[DFT-HSE06] Zr5Sb3Se (P6_3/mcm, #193), As_Sb, 1/12 substitution: density of states within about 0.4 eV of the Fermi level = 0.467 states/eV per atom
[optB88-vdW] TaWMoP3 (Pmm2, #25): density of states within about 0.4 eV of the Fermi level = 0.374 states/eV per atom
[DFT (LDA)] Sr3Cr2O8 (C2, #5), (100) surface plane, thickness t = 4.3 Å (remark: doubtful: it includes the strain energy of another functional's geometry): surface energy = 1.1 J/m²
[DFT-PBEsol] OsTlO3 (R-3, #148), (11-20) surface plane, thickness t = 10.7 Å: electron affinity = 4.2 eV
[DFT-r2SCAN] Ag2SiSeTe2 (Cmc2_1, #36), (010) surface plane, thickness t = 3.7 Å: surface energy = 0.2 J/m²
[sX-LDA] GaAl3AsSb3 (P3m1, #156), (11-20) surface plane, thickness t = 4.3 Å: calculated smallest direct gap = 1.998 eV
[OFR2] In4N2PAs (P3m1), neutral N vacancy (site 2 of 2), 32-atom cell: density of states within about 0.4 eV of the Fermi level = 0.159 states/eV per atom
[DFT-PBEsol] Ti3CuAl8 (Imm2, #44), neutral V_Al (site 7 of 8), 24-atom simulation cell, with respect to the elemental phases: formation energy = 2.0 eV
[DFT-r2SCAN] lead zirconate (Amm2, #38): volume = 15 Å³ per atom; vs observed: volume 14.36 Å³/atom (diffraction)
[DFT-HSE06] HfFePtAl (F-43m, #216), (110) surface plane, thickness t = 4.4 Å: calculated band gap = 0.0 eV
[PET-OMAD-S (machine-learned potential)] Ca6HfSe2S6 (Fm-3m, #225): energy of mixing from Ca6HfS8 and Ca6HfSe8 in the Fm-3m structure = 11.52 meV/atom, Poisson's ratio (Hill average) = 0.248, longitudinal speed of sound in a polycrystal = 5.138 km/s, transverse speed of sound in a polycrystal = 2.973 km/s, elastic Debye temperature = 339.5 K
[r2SCAN+D3(BJ)] K2Sc2As2O (I4/mmm, #139), Sr_K, 1/10 substitution: substitution energy = -1.2 eV